Sc₂MoO₆ (P4₂/mnm) | r2SCAN, harmonic | r2SCAN frequency of the lowest optical mode at Γ (negative values denote imaginary frequencies): 43 cm-1 | ω_max(Γ) (r2SCAN, no LO-TO splitting): 831 cm-1 | DFT (r2SCAN) frequency of the lowest-lying period-doubling lattice mode (imaginary taken as negative): 22 cm-1 | largest-magnitude imaginary frequency in the r2SCAN phonon spectrum (shown as negative, 0 if none): 0 cm-1 | highest frequency in the r²SCAN phonon dispersion: 831 cm-1 | average phonon frequency (r2SCAN): 372 cm-1
ScPd₂In₄ (P4/mmm), element: Pd, at: M | r2SCAN, harmonic | r2SCAN frequency of the lowest optical mode at Γ (negative values denote imaginary frequencies): 60 cm-1 | ω_max(Γ) (r2SCAN, no LO-TO splitting): 234 cm-1 | DFT (r2SCAN) frequency of the lowest-lying period-doubling lattice mode (imaginary taken as negative): 20 cm-1 | largest-magnitude imaginary frequency in the r2SCAN phonon spectrum (shown as negative, 0 if none): 0 cm-1 | highest frequency in the r²SCAN phonon dispersion: 262 cm-1 | average phonon frequency (r2SCAN): 122 cm-1
aluminate sodalite Ca₄Al₆O₁₂Te | r2SCAN, harmonic | r2SCAN frequency of the lowest optical mode at Γ (negative values denote imaginary frequencies): 48 cm-1 | ω_max(Γ) (r2SCAN, no LO-TO splitting): 914 cm-1 | DFT (r2SCAN) frequency of the lowest-lying period-doubling lattice mode (imaginary taken as negative): 23 cm-1 | largest-magnitude imaginary frequency in the r2SCAN phonon spectrum (shown as negative, 0 if none): 0 cm-1 | highest frequency in the r²SCAN phonon dispersion: 929 cm-1 | average phonon frequency (r2SCAN): 414 cm-1
CaAl2Si2-type BaMg₂As₂ | r2SCAN, harmonic | r2SCAN frequency of the lowest optical mode at Γ (negative values denote imaginary frequencies): 91 cm-1 | ω_max(Γ) (r2SCAN, no LO-TO splitting): 275 cm-1 | DFT (r2SCAN) frequency of the lowest-lying period-doubling lattice mode (imaginary taken as negative): 55 cm-1 | largest-magnitude imaginary frequency in the r2SCAN phonon spectrum (shown as negative, 0 if none): 0 cm-1 | highest frequency in the r²SCAN phonon dispersion: 304 cm-1 | average phonon frequency (r2SCAN): 165 cm-1
Ti₂CSb (P6₃/mmc) | r2SCAN, harmonic | r2SCAN frequency of the lowest optical mode at Γ (negative values denote imaginary frequencies): 80 cm-1 | ω_max(Γ) (r2SCAN, no LO-TO splitting): 586 cm-1 | DFT (r2SCAN) frequency of the lowest-lying period-doubling lattice mode (imaginary taken as negative): 48 cm-1 | largest-magnitude imaginary frequency in the r2SCAN phonon spectrum (shown as negative, 0 if none): 0 cm-1 | highest frequency in the r²SCAN phonon dispersion: 586 cm-1 | average phonon frequency (r2SCAN): 288 cm-1
Mg₂ScO₃ (Immm) | r2SCAN, harmonic | r2SCAN frequency of the lowest optical mode at Γ (negative values denote imaginary frequencies): 259 cm-1 | ω_max(Γ) (r2SCAN, no LO-TO splitting): 514 cm-1 | DFT (r2SCAN) frequency of the lowest-lying period-doubling lattice mode (imaginary taken as negative): 170 cm-1 | largest-magnitude imaginary frequency in the r2SCAN phonon spectrum (shown as negative, 0 if none): 0 cm-1 | highest frequency in the r²SCAN phonon dispersion: 603 cm-1 | average phonon frequency (r2SCAN): 359 cm-1
Cd2Sn2Bi3P (C2) | r2SCAN+rVV10, harmonic | r2SCAN frequency of the lowest optical mode at Γ (negative values denote imaginary frequencies): 21 cm-1 | ω_max(Γ) (r2SCAN, no LO-TO splitting): 303 cm-1 | DFT (r2SCAN) frequency of the lowest-lying period-doubling lattice mode (imaginary taken as negative): 18 cm-1 | highest frequency in the r²SCAN phonon dispersion: 309 cm-1 | average phonon frequency (r2SCAN): 116 cm-1 | upper bound over lower bound of the lowest forbidden phonon frequency range (DFT-r2SCAN, 1 if there is none): 1.12
Y2Ru3Ge5 (Ibam), element: Y | r2SCAN, harmonic | r2SCAN frequency of the lowest optical mode at Γ (negative values denote imaginary frequencies): -47 cm-1 | ω_max(Γ) (r2SCAN, no LO-TO splitting): 301 cm-1 | DFT (r2SCAN) frequency of the lowest-lying period-doubling lattice mode (imaginary taken as negative): 55 cm-1 | largest-magnitude imaginary frequency in the r2SCAN phonon spectrum (shown as negative, 0 if none): -47 cm-1 | highest frequency in the r²SCAN phonon dispersion: 304 cm-1
Ga₂ZrO₅ (Pnma) | r2SCAN, harmonic | r2SCAN frequency of the lowest optical mode at Γ (negative values denote imaginary frequencies): 30 cm-1 | ω_max(Γ) (r2SCAN, no LO-TO splitting): 823 cm-1 | DFT (r2SCAN) frequency of the lowest-lying period-doubling lattice mode (imaginary taken as negative): -23 cm-1 | largest-magnitude imaginary frequency in the r2SCAN phonon spectrum (shown as negative, 0 if none): -23 cm-1 | highest frequency in the r²SCAN phonon dispersion: 824 cm-1
Li₄Ti₅O₁₂ (C2/c) | r2SCAN, harmonic | r2SCAN frequency of the lowest optical mode at Γ (negative values denote imaginary frequencies): -14 cm-1 | ω_max(Γ) (r2SCAN, no LO-TO splitting): 781 cm-1 | DFT (r2SCAN) frequency of the lowest-lying period-doubling lattice mode (imaginary taken as negative): -19 cm-1 | largest-magnitude imaginary frequency in the r2SCAN phonon spectrum (shown as negative, 0 if none): -19 cm-1 | highest frequency in the r²SCAN phonon dispersion: 798 cm-1; vs experimental value: Li4Ti5O12 (alloy, Fd-3m): highest zone-centre phonon 759 cm⁻¹ (Raman)
SrGa2S4 (Cccm) | r2SCAN+rVV10, harmonic | r2SCAN frequency of the lowest optical mode at Γ (negative values denote imaginary frequencies): 61 cm-1 | ω_max(Γ) (r2SCAN, no LO-TO splitting): 410 cm-1 | DFT (r2SCAN) frequency of the lowest-lying period-doubling lattice mode (imaginary taken as negative): 37 cm-1 | largest-magnitude imaginary frequency in the r2SCAN phonon spectrum (shown as negative, 0 if none): 0 cm-1 | highest frequency in the r²SCAN phonon dispersion: 410 cm-1 | average phonon frequency (r2SCAN): 211 cm-1
LiBa₃Ti₅Ta₃O₂₁ (Cmc2₁), element: Ti | r2SCAN, harmonic | r2SCAN frequency of the lowest optical mode at Γ (negative values denote imaginary frequencies): 55 cm-1 | ω_max(Γ) (r2SCAN, no LO-TO splitting): 899 cm-1 | DFT (r2SCAN) frequency of the lowest-lying period-doubling lattice mode (imaginary taken as negative): 47 cm-1 | largest-magnitude imaginary frequency in the r2SCAN phonon spectrum (shown as negative, 0 if none): 0 cm-1 | highest frequency in the r²SCAN phonon dispersion: 900 cm-1 | average phonon frequency (r2SCAN): 355 cm-1
LaRhS₃ (Pnma), element: Rh | r2SCAN+rVV10, harmonic | r2SCAN frequency of the lowest optical mode at Γ (negative values denote imaginary frequencies): 58 cm-1 | ω_max(Γ) (r2SCAN, no LO-TO splitting): 346 cm-1 | DFT (r2SCAN) frequency of the lowest-lying period-doubling lattice mode (imaginary taken as negative): 35 cm-1 | largest-magnitude imaginary frequency in the r2SCAN phonon spectrum (shown as negative, 0 if none): 0 cm-1 | highest frequency in the r²SCAN phonon dispersion: 350 cm-1 | average phonon frequency (r2SCAN): 217 cm-1
Hf3SnO8 (P2) | r2SCAN, harmonic | r2SCAN frequency of the lowest optical mode at Γ (negative values denote imaginary frequencies): 109 cm-1 | ω_max(Γ) (r2SCAN, no LO-TO splitting): 774 cm-1 | DFT (r2SCAN) frequency of the lowest-lying period-doubling lattice mode (imaginary taken as negative): 62 cm-1 | largest-magnitude imaginary frequency in the r2SCAN phonon spectrum (shown as negative, 0 if none): 0 cm-1 | highest frequency in the r²SCAN phonon dispersion: 774 cm-1 | average phonon frequency (r2SCAN): 361 cm-1
Th₂Ga₄Al₃ (Cmce), element: Al | r2SCAN, harmonic | r2SCAN frequency of the lowest optical mode at Γ (negative values denote imaginary frequencies): 52 cm-1 | ω_max(Γ) (r2SCAN, no LO-TO splitting): 350 cm-1 | DFT (r2SCAN) frequency of the lowest-lying period-doubling lattice mode (imaginary taken as negative): 49 cm-1 | largest-magnitude imaginary frequency in the r2SCAN phonon spectrum (shown as negative, 0 if none): 0 cm-1 | highest frequency in the r²SCAN phonon dispersion: 351 cm-1 | average phonon frequency (r2SCAN): 160 cm-1
cubic perovskite BaNbO₃ | r2SCAN, harmonic | r2SCAN frequency of the lowest optical mode at Γ (negative values denote imaginary frequencies): 136 cm-1 | ω_max(Γ) (r2SCAN, no LO-TO splitting): 523 cm-1 | DFT (r2SCAN) frequency of the lowest-lying period-doubling lattice mode (imaginary taken as negative): 92 cm-1 | largest-magnitude imaginary frequency in the r2SCAN phonon spectrum (shown as negative, 0 if none): 0 cm-1 | highest frequency in the r²SCAN phonon dispersion: 679 cm-1 | average phonon frequency (r2SCAN): 308 cm-1
Tb₄PdGa₁₂ (Im3̄m) | r2SCAN, harmonic | r2SCAN frequency of the lowest optical mode at Γ (negative values denote imaginary frequencies): 64 cm-1 | ω_max(Γ) (r2SCAN, no LO-TO splitting): 200 cm-1 | DFT (r2SCAN) frequency of the lowest-lying period-doubling lattice mode (imaginary taken as negative): 52 cm-1 | largest-magnitude imaginary frequency in the r2SCAN phonon spectrum (shown as negative, 0 if none): 0 cm-1 | highest frequency in the r²SCAN phonon dispersion: 201 cm-1 | average phonon frequency (r2SCAN): 133 cm-1
EuGe2-type strontium digermanide | r2SCAN, harmonic | r2SCAN frequency of the lowest optical mode at Γ (negative values denote imaginary frequencies): 118 cm-1 | ω_max(Γ) (r2SCAN, no LO-TO splitting): 224 cm-1 | DFT (r2SCAN) frequency of the lowest-lying period-doubling lattice mode (imaginary taken as negative): 56 cm-1 | largest-magnitude imaginary frequency in the r2SCAN phonon spectrum (shown as negative, 0 if none): 0 cm-1 | highest frequency in the r²SCAN phonon dispersion: 230 cm-1 | average phonon frequency (r2SCAN): 138 cm-1
Ba₂PdZn (Amm2) | r2SCAN+rVV10, harmonic | r2SCAN frequency of the lowest optical mode at Γ (negative values denote imaginary frequencies): 54 cm-1 | ω_max(Γ) (r2SCAN, no LO-TO splitting): 152 cm-1 | DFT (r2SCAN) frequency of the lowest-lying period-doubling lattice mode (imaginary taken as negative): 28 cm-1 | r2SCAN+vdW most imaginary phonon frequency (negative, or 0 if there are no imaginary modes): 0 cm-1 | highest frequency in the r²SCAN phonon dispersion: 154 cm-1 | average phonon frequency (r2SCAN): 80 cm-1
HgZnSeS (R3m), element: Hg | r2SCAN, harmonic | r2SCAN frequency of the lowest optical mode at Γ (negative values denote imaginary frequencies): 34 cm-1 | ω_max(Γ) (r2SCAN, no LO-TO splitting): 294 cm-1 | DFT (r2SCAN) frequency of the lowest-lying period-doubling lattice mode (imaginary taken as negative): 21 cm-1 | largest-magnitude imaginary frequency in the r2SCAN phonon spectrum (shown as negative, 0 if none): 0 cm-1 | highest frequency in the r²SCAN phonon dispersion: 322 cm-1 | average phonon frequency (r2SCAN): 151 cm-1
Ge3Sb2O9 (P63/m) | r2SCAN+rVV10, harmonic | r2SCAN frequency of the lowest optical mode at Γ (negative values denote imaginary frequencies): 66 cm-1 | ω_max(Γ) (r2SCAN, no LO-TO splitting): 909 cm-1 | DFT (r2SCAN) frequency of the lowest-lying period-doubling lattice mode (imaginary taken as negative): 7 cm-1 | largest-magnitude imaginary frequency in the r2SCAN phonon spectrum (shown as negative, 0 if none): 0 cm-1 | highest frequency in the r²SCAN phonon dispersion: 929 cm-1 | average phonon frequency (r2SCAN): 378 cm-1
SrTl7 (Fm-3m) | r2SCAN, harmonic | r2SCAN frequency of the lowest optical mode at Γ (negative values denote imaginary frequencies): -5 cm-1 | ω_max(Γ) (r2SCAN, no LO-TO splitting): 114 cm-1 | DFT (r2SCAN) frequency of the lowest-lying period-doubling lattice mode (imaginary taken as negative): -1 cm-1 | highest frequency in the r²SCAN phonon dispersion: 114 cm-1
YInS3 (Pnma), element: In | r2SCAN, harmonic | r2SCAN frequency of the lowest optical mode at Γ (negative values denote imaginary frequencies): 59 cm-1 | ω_max(Γ) (r2SCAN, no LO-TO splitting): 322 cm-1 | DFT (r2SCAN) frequency of the lowest-lying period-doubling lattice mode (imaginary taken as negative): 33 cm-1 | largest-magnitude imaginary frequency in the r2SCAN phonon spectrum (shown as negative, 0 if none): 0 cm-1 | highest frequency in the r²SCAN phonon dispersion: 327 cm-1 | average phonon frequency (r2SCAN): 186 cm-1
Ca₃AlN₃ (P2₁/c) | r2SCAN, harmonic | r2SCAN frequency of the lowest optical mode at Γ (negative values denote imaginary frequencies): 85 cm-1 | ω_max(Γ) (r2SCAN, no LO-TO splitting): 705 cm-1 | DFT (r2SCAN) frequency of the lowest-lying period-doubling lattice mode (imaginary taken as negative): 63 cm-1 | largest-magnitude imaginary frequency in the r2SCAN phonon spectrum (shown as negative, 0 if none): 0 cm-1 | highest frequency in the r²SCAN phonon dispersion: 742 cm-1 | average phonon frequency (r2SCAN): 339 cm-1
SrCaMg (P4/nmm) | r2SCAN+rVV10, harmonic | r2SCAN frequency of the lowest optical mode at Γ (negative values denote imaginary frequencies): 57 cm-1 | ω_max(Γ) (r2SCAN, no LO-TO splitting): 192 cm-1 | DFT (r2SCAN) frequency of the lowest-lying period-doubling lattice mode (imaginary taken as negative): 33 cm-1 | largest-magnitude imaginary frequency in the r2SCAN phonon spectrum (shown as negative, 0 if none): 0 cm-1 | highest frequency in the r²SCAN phonon dispersion: 192 cm-1 | average phonon frequency (r2SCAN): 115 cm-1
HfSi₂O₆ (C2/c) | r2SCAN, harmonic | r2SCAN frequency of the lowest optical mode at Γ (negative values denote imaginary frequencies): 95 cm-1 | ω_max(Γ) (r2SCAN, no LO-TO splitting): 1114 cm-1 | DFT (r2SCAN) frequency of the lowest-lying period-doubling lattice mode (imaginary taken as negative): 46 cm-1 | largest-magnitude imaginary frequency in the r2SCAN phonon spectrum (shown as negative, 0 if none): 0 cm-1 | highest frequency in the r²SCAN phonon dispersion: 1195 cm-1 | average phonon frequency (r2SCAN): 498 cm-1
Cs₂Sb₃Te₆ (C2/m) | r2SCAN+rVV10, harmonic | r2SCAN frequency of the lowest optical mode at Γ (negative values denote imaginary frequencies): 36 cm-1 | ω_max(Γ) (r2SCAN, no LO-TO splitting): 179 cm-1 | DFT (r2SCAN) frequency of the lowest-lying period-doubling lattice mode (imaginary taken as negative): 15 cm-1 | largest-magnitude imaginary frequency in the r2SCAN phonon spectrum (shown as negative, 0 if none): 0 cm-1 | highest frequency in the r²SCAN phonon dispersion: 186 cm-1 | average phonon frequency (r2SCAN): 81 cm-1
BiSc3Te2 (Immm) | r2SCAN+rVV10, harmonic | r2SCAN frequency of the lowest optical mode at Γ (negative values denote imaginary frequencies): 48 cm-1 | ω_max(Γ) (r2SCAN, no LO-TO splitting): 212 cm-1 | DFT (r2SCAN) frequency of the lowest-lying period-doubling lattice mode (imaginary taken as negative): 35 cm-1 | largest-magnitude imaginary frequency in the r2SCAN phonon spectrum (shown as negative, 0 if none): 0 cm-1 | highest frequency in the r²SCAN phonon dispersion: 216 cm-1 | average phonon frequency (r2SCAN): 129 cm-1
SrNbO3 (Pnma) | r2SCAN, harmonic | r2SCAN frequency of the lowest optical mode at Γ (negative values denote imaginary frequencies): 55 cm-1 | ω_max(Γ) (r2SCAN, no LO-TO splitting): 727 cm-1 | DFT (r2SCAN) frequency of the lowest-lying period-doubling lattice mode (imaginary taken as negative): 62 cm-1 | largest-magnitude imaginary frequency in the r2SCAN phonon spectrum (shown as negative, 0 if none): 0 cm-1 | highest frequency in the r²SCAN phonon dispersion: 727 cm-1 | average phonon frequency (r2SCAN): 312 cm-1
lithium borocarbide (P6₃/mmc) | r2SCAN, harmonic | r2SCAN frequency of the lowest optical mode at Γ (negative values denote imaginary frequencies): 178 cm-1 | ω_max(Γ) (r2SCAN, no LO-TO splitting): 1183 cm-1 | DFT (r2SCAN) frequency of the lowest-lying period-doubling lattice mode (imaginary taken as negative): 116 cm-1 | largest-magnitude imaginary frequency in the r2SCAN phonon spectrum (shown as negative, 0 if none): 0 cm-1 | highest frequency in the r²SCAN phonon dispersion: 1277 cm-1 | average phonon frequency (r2SCAN): 637 cm-1; vs experimental value: highest zone-centre phonon 1167 cm⁻¹ (hexagonal, alternating B-C layers, single crystal, polarized Raman backscattering)
Y₅AuTe₄ (I4/m), element: Au | r2SCAN+rVV10, harmonic | r2SCAN frequency of the lowest optical mode at Γ (negative values denote imaginary frequencies): 61 cm-1 | ω_max(Γ) (r2SCAN, no LO-TO splitting): 174 cm-1 | DFT (r2SCAN) frequency of the lowest-lying period-doubling lattice mode (imaginary taken as negative): 38 cm-1 | largest-magnitude imaginary frequency in the r2SCAN phonon spectrum (shown as negative, 0 if none): 0 cm-1 | highest frequency in the r²SCAN phonon dispersion: 176 cm-1 | average phonon frequency (r2SCAN): 117 cm-1
ordered AgGa₀.₅Al₀.₅O₂ (P3̄m1) | r2SCAN, harmonic | r2SCAN frequency of the lowest optical mode at Γ (negative values denote imaginary frequencies): 38 cm-1 | ω_max(Γ) (r2SCAN, no LO-TO splitting): 744 cm-1 | DFT (r2SCAN) frequency of the lowest-lying period-doubling lattice mode (imaginary taken as negative): 20 cm-1 | largest-magnitude imaginary frequency in the r2SCAN phonon spectrum (shown as negative, 0 if none): 0 cm-1 | highest frequency in the r²SCAN phonon dispersion: 792 cm-1 | average phonon frequency (r2SCAN): 356 cm-1